First-principles data

Calculations on Cd3SeTe2 (P3m1) with Stillinger-Weber (force field) (remark: without LO-TO splitting) yield a top optical phonon of 237 cm-1.
With r²SCAN, we obtain for HfZrO4 (R-3m) (at 4.5 GPa) (remark: without LO-TO splitting) a top optical phonon of 613 cm-1.
With PET-MAD-S 1.6 (machine-learned potential), we obtain for IrCuAl6 (P-6m2) (remark: without LO-TO splitting) a top optical phonon of 411 cm-1.
Calculations on parascandolaite (potassium trifluoromagnesate) with SevenNet-l3i5+D3(BJ) (machine-learned potential) (remark: without LO-TO splitting) yield a top optical phonon of 457 cm-1. Experimentally, it has a highest zone-centre phonon of 457 cm⁻¹ (at room temperature, by far-infrared reflectivity, on a single crystal).
With GGA-PBE, we obtain for Heusler TaRu2Al (remark: without LO-TO splitting) a top optical phonon of 294 cm-1.
With PET-OMat-S (machine-learned potential), we obtain for orthorhombic nickel monosilicide (Pnma) (+3% biaxial (001) strain at constant perpendicular cell length) (remark: without LO-TO splitting) a top optical phonon of 372 cm-1. In the lab, NiSi (Pnma) shows a highest zone-centre phonon of 398 cm⁻¹ (film, Raman scattering at room temperature).
Calculations on vacancy-ordered double perovskite K2PtBr6 (Fm-3m) (on the lattice of K2PtCl6) with GGA-PBE (remark: without LO-TO splitting) yield a top optical phonon of 242 cm-1. Measurements on unstrained K2PtBr6 (cubic, Fm-3m) find a highest zone-centre phonon of 251 cm⁻¹ (powder, infrared and INS).
Calculations on rock-salt BaS (Fm-3m) with MACE-MPA-0 (machine-learned potential) (remark: without LO-TO splitting) yield a top optical phonon of 139 cm-1. In experiments on it, the highest zone-centre phonon is 150 cm⁻¹ (infrared reflection TO mode).
Calculations on Ti4TeSe3 (P-6m2) with SevenNet-0 (machine-learned potential) (remark: without LO-TO splitting) yield a top optical phonon of 254 cm-1.
Calculations on IrPt3Si4 (Pm) with PET-OMat-S (machine-learned potential) (remark: without LO-TO splitting) yield a top optical phonon of 422 cm-1.
With MACE-MPA-0 (machine-learned potential), we obtain for Ru2PdPtSi2 (P-6m2) (remark: without LO-TO splitting) a top optical phonon of 332 cm-1.
With MACE-MPA-0 (machine-learned potential), we obtain for La2YTi3O9 (P4/mmm) (remark: without LO-TO splitting) a top optical phonon of 635 cm-1.
With SevenNet-l3i5 (machine-learned potential), we obtain for Ba2ZrTiO6 (Fm-3m) (remark: without LO-TO splitting) a top optical phonon of 756 cm-1.
With MACE-MPA-0 (machine-learned potential), we obtain for BaSrNb2O6 (P4/mmm) (remark: without LO-TO splitting) a top optical phonon of 557 cm-1.
Calculations on ScNbN2O (Cmmm) (ε_[010] = -1%, uniaxial) with GGA-PBE (remark: without LO-TO splitting) yield a top optical phonon of 836 cm-1.
Calculations on BaSrTi2O6 (Cm) (+4.5% biaxial strain in the (001) plane, other dimensions held) with r²SCAN (remark: without LO-TO splitting) yield a top optical phonon of 670 cm-1.